crystal	space group	observed	method	remark	volume [Å³/atom]
ordered Si2.5Ge0.5N4	R-3m	-	DFT (PBEsol)	-	8.6
ordered Ge0.5Si0.5O2	P-421m	-	PET-OMat-S (machine-learned potential)	-	8.9
RuWO4	P-421m	-	PET-OMat-S (machine-learned potential)	-	11.3
AlYSc2Si4O14	C2	-	MS2	-	11.4
MoTaS4	Pmmn	-	r2SCAN+rVV10	-	18.8
zinc blende ZnSe	-	volume 22.55 Å³/atom (diffraction)	DFT (PBE)	-	23.6
KCsS3	Cmc21	-	DFT (PBEsol)	-	29.5
ordered Ta0.25Nb0.75N	C2	-	rSCAN	-	11.0
Hg5S3Te2	R3m	-	r2SCAN meta-GGA	-	29.7
TaBaSbO6	P312	-	SevenNet-0 (machine-learned potential)	-	16.3
ordered In0.75Al0.25N	Pm	-	DFT (PBEsol)	-	14.1
RuSc3C4	Immm	volume 11.51 Å³/atom (293 K, diffraction)	DFT (PBEsol)	-	11.2
PbMgF4	P4/mmm	-	DFT (PBEsol)	-	13.4
Mo2CrVN4	P-3m1	-	DFT (PBE)	doubtful	9.3
MnP-type SnPd	-	volume 18.74 Å³/atom (diffraction)	rev-vdW-DF2	-	20.4
Ag	Fm-3m	volume 17.05 Å³/atom (293 K, diffraction)	EAM (force field)	-	17.1
ordered Mg0.5Cd0.5O	P4/mmm	-	CHGNet 0.3.0 (machine-learned potential)	-	12.0
TiSnSi2O8	P3m1	-	MACE-MPA-0 (machine-learned potential)	-	21.8
ZrHf2Si3N8	P1	-	PET-OMAD-S (machine-learned potential)	-	11.6
SnGeSi8C10	Pm	-	PET-MAD-S 1.6+D3(BJ) (machine-learned potential)	-	11.0
L21 InCu2Lu	-	volume 17.24 Å³/atom (diffraction)	PET-MAD-S 1.6 (machine-learned potential)	-	17.1
Ru2LuSi2	I4/mmm	volume 16.11 Å³/atom (diffraction)	r2SCAN meta-GGA	-	16.1
bcc indium metal	-	In (I4/mmm): volume 26.02 Å³/atom (diffraction)	DFT (PBEsol)	-	25.9
AlIn3Sb3As	R3m	-	DFT (PBEsol)	-	31.5